Computed values

formula; symmetry; system; functional; remark; result; experiment
Mg₂Cd₂HgTe₅; R3m; -; DFT-PBEsol; -; "density 5.436 g/cm³; mean distance to the nearest neighbour 2.801 Å; lattice constant a 4.588 Å; lattice constant c 55.92 Å; mean distance from the Te site to its 4 nearest neighbours 2.805 Å"; -
rhombohedral AgBiSe2; R-3m; -; PET-OMat-S (machine-learned potential); -; volume 25.2 Å³/atom; volume 24.77 Å³/atom (diffraction)
H4MgZnO4; C2/m; +0.75% uniaxial strain along [010]; PET-OMat-S+D3(BJ) (machine-learned potential); -; volume 8.1 Å³/atom; -
La₂TiFeO₆; P4/mmm; -; PET-OMat-S (machine-learned potential); without LO-TO splitting; top optical phonon 665 cm-1; -
Sr2ZrTiO6; I4/m; -0.5% uniaxial strain along [001]; DFT-PBEsol; -; static permittivity 83.5; -
AlSn; P-6m2; -1.5% uniaxial strain along [0001]; PET-OMAD-S (machine-learned potential); -; volume 24.2 Å³/atom; -
Al3NPAs; P3m1; -; DFT-PBEsol; -; energy of formation -0.50 eV/atom; -
La2FeAlO6; C2/m; -; DFT (LDA); doubtful: it includes the strain energy of another functional's geometry; energy of formation -3.15 eV/atom; -
TaWCo₆; P-6m2; +1.5% biaxial strain in the (0001) plane; EAM (force field); -; "energy relative to the unstrained cell 6.442 meV/atom; mean in-plane stress, positive in tension 5.442 GPa"; -
Au4C3; R-3m; at 7.5 GPa; DFT-PBEsol; -; "lattice constant a 3.134 Å; lattice constant c 33.16 Å; density 14.55 g/cm³; mean distance to the nearest neighbour 2.072 Å; shortest distance from Au to its first shell of neighbours 2.024 Å; longest distance from Au to its first shell of neighbours 2.241 Å"; -
NiMnSb; I-4m2; -; WC; "not the ground state; doubtful: it includes the strain energy of another functional's geometry"; energy of formation -0.10 eV/atom; -
Li₂NbBiO₆; R3; -; MACE-MPA-0 (machine-learned potential); without LO-TO splitting; top optical phonon 675 cm-1; -
Sn4S2SeTe; Pm; on the lattice of Ge4S2SeTe; DFT (LDA); doubtful; density of states within about 0.2 eV of the Fermi level 0.077 states/eV per atom; -
GeSi₃C₆; R3m; at 0.5 GPa; GFN1-xTB (tight binding); -; volume 10.6 Å³/atom; -
W₃Mo₅N₈; P-6m2; +1.5% uniaxial strain along [0001], other dimensions held; DFT-PBEsol; -; "density of states within about 0.4 eV of the Fermi level 0.399 states/eV per atom; energy relative to the unstrained cell 5.379 meV/atom; uniaxial stress, positive in tension 11.62 GPa"; -
rhombohedral potassium niobate; -; -1% biaxial strain in the (0001) plane; DFT (LDA); doubtful: the result may have an error that comes from the set-up or the analysis; hole mass (harmonic mean over directions) 1.415 m_e; -